LDA gives Si4Ge3Sn [P3m1, #156] a DOS within ~0.4 eV of E_F of 0.090 states/eV per atom.
revPBE predicts that PtFeCo6 [Fm-3m] has a net magnetization of 1.61 μ_B/atom.
RPBE predicts that an antimony substitutional on tungsten in a sheet of WTe2 (1 in 12) has a WF of 4.27 eV.
PW91 gives the (001) surface of WSBr [F-43m, #216] (15.1 Å film) (remark: doubtful: it includes the strain energy of another functional's geometry) a surface energy γ of 0.32 J m-2.
HSEsol predicts that a neutral vacancy on the aluminum sublattice in GaAl3N4 [Pm-3m, #221] (32-atom cell) (remark: doubtful: the moment doesn't fit the electron count, so bands are partly filled on this k-mesh) has a calculated largest eigenvalue gap in the neighborhood of the Fermi level of 2.796 eV, a calculated energy gap between occupied and unoccupied states of 0.000 eV, a total spin magnetic moment of the cell of 1.247 μ_B and a largest atomic spin magnetic moment of 0.100 μ_B. In the lab, Al0.75Ga0.25N (alloy, wurtzite, P63mc) shows a band gap of 5.25 eV (film, 300 K, deep-UV photoluminescence).
rigid-ion Morse (force field) predicts that the (010) surface of ZnMgO2 [Pmc21, #26] (5.6 Å film) has a surface energy γ of 1.21 J m-2.
r²SCAN+rVV10 predicts that the (010) surface of NiCoHfSi2 [C2/m, #12] (7.4 Å film) (remark: doubtful: it includes the strain energy of another functional's geometry) has a surface energy γ of 2.84 J m-2.
PET-OMAD-S (machine-learned potential) gives ZrSiS [P4/nmm, #129] a formation energy from the elements of -1.35 eV/atom.
RPBE+D3 gives the (001) surface of rock-salt MgS [Fm-3m] (12.9 Å film) a calculated min. direct gap of 3.330 eV.
HSE06 predicts that a sheet of BC8 (middle pair) (remark: doubtful) has a WF of 5.97 eV.
PBE predicts that the (110) surface of AuLa [Pm-3m, #221] (10.5 Å film) has a WF of 2.15 eV.
PBE+D3(BJ) predicts that a sheet of ZrSn2S6 [C2/m] (2 layers) (remark: doubtful) has a hole effective mass (harmonic mean over directions) of 0.411 m_0.
LDA gives a neutral vacancy on the hafnium sublattice in a sheet of ZrHfN2Cl2 (24-atom cell) (remark: doubtful) an ionization energy of 6.77 eV.
PBEsol gives a neutral vacancy on the oxygen sublattice in NbO [Pm-3m, #221] (24-atom cell, O-rich) an E_form of 6.05 eV.
PET-OMAD-S (machine-learned potential) predicts that Ta2WMo2 [Fmmm] has a cell volume per atom of 16.3 Å³/atom.
PBEsol predicts that Ti4CN3 [P4/mmm] has a unit cell dimension a of 2.987 Å and a unit-cell edge length c of 8.459 Å.